1. PtSn₄(110) surface (Ccce), 5.6-Å-thick slab: r2SCAN WF 4.47 eV [expt.: PtSn4 (orthorhombic PtSn4, Ccce): work function = 4.7 eV (film, (010) face, photoemission secondary electron cut-off)]
2. iron platinum(112̄0) surface (R3̄m), 9.4-Å-thick slab: PBEsol WF 4.70 eV
3. CMo₂NTi₂(100) surface (I4̄m2), 8.4-Å-thick slab: PBEsol WF 3.97 eV
4. Hf₄S₃SeTe₄ (P3m1), freestanding sheet, layer count 1: PBE+D3(BJ) WF 4.68 eV
5. AuMg₃, (0001) thin film, film thickness ~13 Å: PBE WF 3.32 eV
6. Pt₄Ru, (001) thin film, thickness ≈ 14 Å, indexed as {110} in the underlying cubic cell: PBE WF 4.74 eV
7. PtSeTe (P3m1), freestanding sheet, 2 layers thick: PBE (remark: doubtful) WF 5.05 eV
8. Z phase (CrNNb), (100) surface plane, 7.6-Å-thick slab: PBE (remark: doubtful) WF 4.00 eV